Computed values

Within r2SCAN, Na2LiVO4 (Pmn21) is found to have an a-axis hole effective mass of 5.3 m0, a c-axis hole mass mh,c of 8.3 m0 and a hole mass along the b-axis of 9.2 m0. nickel trialuminide (#86) was studied in r2SCAN, where its average Bader volume per Ni atom equals 27.5 Å3 and its average Bader volume per Al atom equals 9.7 Å3. Within r2SCAN, Au6RuHf2 (#12) is found to have an average Bader volume per Hf atom of 12.6 Å3, an average Bader volume per Ru atom of 16.9 Å3 and an average Bader volume per Au atom of 19.2 Å3. Within r2SCAN, NpTlO3 (#127) is found to have a net magnetization of 0.29 T. Within r2SCAN, praseodymium cuprate (#64) (remark: 4f levels left out; 4f moments left out) is found to have a computed hydrostatic deformation potential of the lowest direct gap (dE/d ln V) of -0.56 eV, a fractional change in magnetic moment per fractional change in volume of 0.41 and an inverse volume compressibility of 138 GPa. Experiment gives Pr2CuO4 (I4/mmm) a bulk modulus of 165 GPa (powder, 30 K, X-ray diffraction under pressure). Within r2SCAN, Ag2ZnF8 (P4/mcc) is found to have a K/G of 1.77, a longitudinal wave velocity of 3.93 km/s, a sound velocity vT (shear mode) of 2.23 km/s, a Debye sound velocity vD of 2.48 km/s, a θD of 311 K and a minimum lattice thermal conductivity of 0.83 W/(m·K). Ra3CoO5 (I4/mcm) was studied in r2SCAN+U shifted to the HSE06 gap, where its n(0) equals 2.07, its electronic contribution to the dielectric constant equals 4.30, its n at 589 nm equals 2.23, its long-wavelength Δn equals 0.038, its birefringence (λ = 589 nm) equals 0.081 and its direct optical absorption onset E_onset at 1 μm⁻¹ equals 2.24 eV. Ga6CoCa (#123) was studied in r2SCAN, where its magnitude of CQ(Co) equals 3.78 MHz and its highest pure quadrupole resonance frequency of cobalt equals 0.811 MHz. Bi2CdBa (#139) was studied in r2SCAN+rVV10, where its volume equals 33.4 Å³/atom. ZnMg30CaO32 (#123) was studied in r2SCAN, where its me* (DOS) equals 0.37 m0, its electron effective density of states (Nc) at 300 K equals 5.7e+18 cm^-3, its spacing of the two lowest CBs equals 2.23 eV, its hole mass equals 5.1 m0, its hole density-of-states effective mass equals 5.1 m0 and its Nv at 300 K equals 2.9e+20 cm^-3. Within r2SCAN, Au5Ge2Sb2 (#12) is found to have a L* value of 82, a CIELAB red-green coordinate a* of -1, a CIE 1976 b* coordinate of 2 and a CIE 1976 a,b chroma of 2. Within r2SCAN, Au4Ba3Si4 (#12) is found to have an average Bader volume per Ba atom of 25.9 Å3, an average Bader volume per Au atom of 27.0 Å3 and an average Bader volume per Si atom of 20.7 Å3. Within r2SCAN+rVV10, the 119Sn Mössbauer spectrum of SnCeRb2S4 (#10) is found to have a Sn isomer shift relative to CaSnO3 or SnO2 of 3.75 mm/s, a Sn quadrupole splitting of -0.11 mm/s, a zz component of the Sn electric-field-gradient tensor in its principal axis system of 1.25 ×10²¹ V/m² and a tin electric field gradient (EFG) asymmetry parameter of 0.68. Within r2SCAN+rVV10, ZnY8P3Te4 (#166) is found to have an average QTAIM charge of Y of 1.72 e, an average QTAIM charge of Zn of -1.95 e, an average QTAIM charge of P of -2.04 e and an average QTAIM charge of Te of -1.42 e. SnSb2Te4 (Cmcm) was studied in r2SCAN+rVV10, where its tin 5s occupation number per atom equals 1.9, its mean energy of the filled tin 5s states measured from the Fermi level equals -6.30 eV, its tin 5p occupation number per atom equals 1.9, its antimony 5s occupation number per atom equals 1.9, its mean energy of the filled antimony 5s states measured from the Fermi level equals -9.00 eV and its antimony 5p occupation number per atom equals 2.7. Within HSE06, tetragonal CoSe (P4/nmm) is found to have a hole effective mass along the heaviest direction of 0.34 m0, a hole density-of-states effective mass of 0.28 m0 and a Nv at 300 K of 3.8e+18 cm^-3. Within r2SCAN, Al2Ag5Ba (#71) is found to have an intensity reflection coefficient at 450 nm of 63 %, an intensity reflection coefficient at 550 nm of 77 %, an intensity reflection coefficient at 633 nm of 81 % and an intensity reflection coefficient at 650 nm of 81 %. Within r2SCAN, Ba6PtAu5 (Cmmm) is found to have a first-neighbor distance r(Ba–Pt) of 3.36 Å and a first-neighbor distance r(Ba–Au) of 3.38 Å. Within r2SCAN, Ag6ClF7 (#146) is found to have a second-order elastic constant C11 of 71.6 GPa, a second-order elastic constant C12 of 55.2 GPa, a second-order elastic constant C13 of 49.7 GPa, a second-order elastic constant C33 of 58.3 GPa, a second-order elastic constant C44 of 11.7 GPa and a second-order elastic constant C14 of 1.4 GPa. Within r2SCAN+rVV10, PuY2Cs2S6 (#12) is found to have an average Bader volume per Cs atom of 37.3 Å3, an average Bader volume per Y atom of 14.5 Å3, an average Bader volume per Pu atom of 18.8 Å3 and an average Bader volume per S atom of 33.4 Å3. Within r2SCAN+rVV10, OsBr2F2 (#65) is found to have an energy above the convex hull of 0.0 meV/atom, a cohesive energy (E_coh) of 3.76 eV per atom, a ρ_calc of 6.57 g/cm3 and a SOC-corrected formation energy of -1.094 eV per atom. Within r2SCAN, RhCoMgSi (#216) is found to have a Co 3d contribution to N(EF) in states per eV per Co atom of 0.35, a Rh 4d contribution to N(EF) in states per eV per Rh atom of 0.29 and a Si 3p contribution to N(EF) in states per eV per Si atom of 0.22. Within r2SCAN+U, schneiderhöhnite (Fe4As5O13) is found to have an energy above the convex hull of 0.0 meV/atom and a ρ_calc of 4.44 g/cm3. Experiment gives Fe4As5O13 (P-1) a density of 4.3 g/cm³ (schneiderhöhnite, measured specific gravity). Sc2MgRh5B2 (P4/mbm) was studied in r2SCAN, where its bulk elastic modulus equals 181 GPa.